DFT results

Experiment gives unstrained GaLi2 (Cmcm) a volume of 15.83 Å³/atom (diffraction). We ran PET-OMat-S (machine-learned potential) on GaLi₂ (space group Cmcm) (+0.5% biaxial strain in the (010) plane) and found that its average volume per atom is 15.6 Å³/atom. We ran PBE+D3(BJ) on H₂CdGeO₄ (space group Pm) (-3% biaxial strain in the (001) plane, other dimensions held) and found that its direction-averaged hole mass mh (harmonic mean) is 1.443 m_0. We ran DFT-PBEsol on WSeO6 (space group P4/mmm) (at 3 GPa) and found that its total density of states (TDOS) at EF is 0.241 states/eV per atom. We ran SCAN on GeSn₇ (space group P4̄3m) (-0.8% uniaxial strain along [110]) and found that its calculated energy gap is 0.00 eV. We ran r2SCAN+rVV10 on Hg3S2Te (space group I4/mmm) and found that its enthalpy of formation is -0.09 eV atom⁻¹. When MnCd₃Te₄ (space group Pmm2) (+1.5% biaxial strain in the (001) plane) is calculated with r2SCAN+rVV10, the net spin moment is 0.00 Bohr magnetons per atom. When Pd₂RhIr (space group C2/m) (-3% uniaxial strain along [001]) is calculated with DFT (LDA), the electronic DOS in a window of about ±0.2 eV centered on the Fermi energy is 1.437 states/eV per atom and the mean Fermi speed is 3.442 10⁵ m/s. When BaO (space group P4/nmm) is calculated with PBE+D3(BJ) (remark: doubtful), the direction-averaged hole mass mh (harmonic mean) is 1.615 m_0. When AlInPAs (space group Pmm2) is calculated with DFT-PBEsol (remark: without LO-TO splitting), the top zone-centre optical mode is 399 cm⁻¹. When Be12Ta (space group I4/mmm) (+4.5% biaxial strain in the (100) plane) is calculated with RPBE, the electronic DOS in a window of about ±0.4 eV centered on the Fermi energy is 0.200 states/eV per atom. We ran DFT-PBE on a sheet of antimony trisulfide (+4.8% uniaxial strain along a shortest lattice vector, other dimensions held) and found that its ionization potential is 5.94 eV. When In₂MgLi (space group F4̄3m) is calculated with DFT (LDA), the calculated energy gap is 0.00 eV. We ran DFT (LDA) on SiZr2GeO8 (space group Pmm2) and found that its calculated lowest direct band-gap energy E_dir is 1.553 eV. Experiment gives CaI2 (P-3m1) a band gap of 6.0 eV. We ran DFT-PBE on calcium iodide (space group Pnnm) and found that its calculated energy gap is 3.41 eV. We ran DFT-PBE on Ni₂PtCo₂Fe₅ (space group P4/mmm) (at 6 GPa) and found that its calculated energy gap is 0.00 eV. We ran DFT-PBEsol on TiPbO₂S (space group P4/mmm) (at 2.5 GPa) and found that its average volume per atom is 14.8 Å³/atom. When NbSrAsS₆ (space group P312) is calculated with DFT (LDA) (remark: doubtful), the electronic DOS in a window of about ±0.2 eV centered on the Fermi energy is 0.258 states/eV per atom. When Al₈Ni₂PtRu (space group C2) (+3.38% shear strain between [010] and [100]) is calculated with DFT-PBE, the electronic DOS in a window of about ±0.4 eV centered on the Fermi energy is 0.454 states/eV per atom, the energy difference ΔE with respect to the unstrained lattice is 2.824 meV/atom and the shear stress τ is 1.738 GPa. When B₂PN (space group P4̄m2) (-2.4% biaxial strain in the (001) plane, other dimensions held) is calculated with DFT-PBEsol, the lowest Γ-point phonon frequency excluding acoustic modes (imaginary reported as negative) is 398.4 cm⁻¹. In experiments on SiO2 (P42/mnm) at ambient pressure, the optical gap is 8.75 eV (single crystal, 290 K, optical absorption threshold). We ran rev-vdW-DF2 on alpha-quartz silica (at 5 GPa) and found that its calculated lowest direct band-gap energy E_dir is 6.079 eV. When Ni2SeS (space group P-6m2) (+2% uniaxial strain along [1-100]) is calculated with SevenNet-l3i5 (machine-learned potential), the energy difference ΔE with respect to the unstrained lattice is -0.064 meV/atom and the axial stress under uniaxial loading (tensile positive) is -0.177 GPa. We ran DFT (LDA) on Sn₂CGe (space group P3m1) and found that its enthalpy of formation is 0.68 eV atom⁻¹. We ran DFT (r2SCAN) on a sheet of WSSe (on the lattice of PtSSe) (remark: doubtful) and found that its electronic DOS in a window of about ±0.2 eV centered on the Fermi energy is 0.469 states/eV per atom. We ran PET-MAD-S 1.6 (machine-learned potential) on PbGeSi₄ (space group Imm2) and found that its enthalpy of formation is 0.21 eV atom⁻¹. When Ba2RuSnO6 (space group P4/mmm) is calculated with DFT (r2SCAN) (remark: doubtful), the spin polarization near EF is -86.68 % and the largest local spin magnetic moment μ_spin is 1.148 μ_B. We ran vdW-DF on CuAgLa (space group P6̄m2) and found that its enthalpy of formation is -0.27 eV atom⁻¹. We ran SevenNet-0 (machine-learned potential) on SnCs₂GeCl₆ (space group Pm) and found that its enthalpy of formation is -1.50 eV atom⁻¹. When barium tetrafluorostannate (space group P2₁) is calculated with DFT-PBEsol (remark: doubtful: it includes the strain energy of another functional's geometry), the enthalpy of formation is -3.06 eV atom⁻¹. We ran DFT-PBEsol on Zn₂AuMg (space group Fm3̄m) and found that its average volume per atom is 15.5 Å³/atom. When C3Si5 (space group R3m) is calculated with PET-OMAD-S (machine-learned potential), the average volume per atom is 12.3 Å³/atom. We ran DFT-PBE on ScInN2 (space group Cm) (remark: doubtful: it includes the strain energy of another functional's geometry) and found that its enthalpy of formation is -0.75 eV atom⁻¹. When BiTaCs₂S₆ (space group Fm3̄m) is calculated with PET-OMAD-S (machine-learned potential), the lowest Γ-point phonon frequency excluding acoustic modes (imaginary reported as negative) is -74.89 cm⁻¹.